DFT-HSE06 predicts that Ca₄PbO₅ [I4] (same cell size and shape as Sr₄PbO₅) has a nearest-neighbor distance averaged over all atoms of 2.378 angstrom and an average Ca-site bond length (6 nearest neighbors) of 2.569 angstrom.

r²SCAN+SOC gives ordered Hf₀.₅Ti₀.₅Si₂ [C2/m] an electronic DOS in a window of about ±0.2 eV centered on the Fermi energy of 0.460 states/eV per atom.

DFT-r2SCAN predicts that Mg₆AgSn [P4/mmm] (same cell size and shape as Mg₆InSn) has a basal-plane resistivity due to electron-phonon scattering at 300 K of 10.70 uOhm cm, a c-axis electron-phonon resistivity at 300 K of 9.769 uOhm cm, a total EPC strength λ of 0.414 and an electron mean free path at 300 K of 11.97 nm.

vdW-DF3-opt1 predicts that Ba₃As₂P [P6̄2m] has a calculated direct band gap of 0.400 eV.

DFT-r2SCAN predicts that Ge₃P₄ [P4̄3m] (remark: without LO-TO splitting) has a highest Γ-point phonon frequency of 371 cm-1.

r²SCAN+SOC gives L12 CrPt₃ [Pm3̄m] (+2.25% biaxial (110) strain at constant perpendicular cell length) a magnetic moment of 0.8 μ_B/atom. In experiments on CrPt3 (Pm-3m), the net moment is 0.63 μB/atom (from the magnetisation, on an annealed alloy).

DFT-PBEsol gives CuZn₂GaTe₄ [I4̄2m] (biaxial ε∥ = -1.6%, (100) plane) a strain energy per atom of 3.163 meV/atom and an average in-plane stress (tensile positive) of -1.180 GPa.

optB86b-vdW gives IrCo₇ [Fm3̄m] an electronic DOS in a window of about ±0.2 eV centered on the Fermi energy of 1.364 states/eV per atom, a spin polarization P close to the Fermi level of -45.07 % and a maximum local spin moment of 1.844 μB.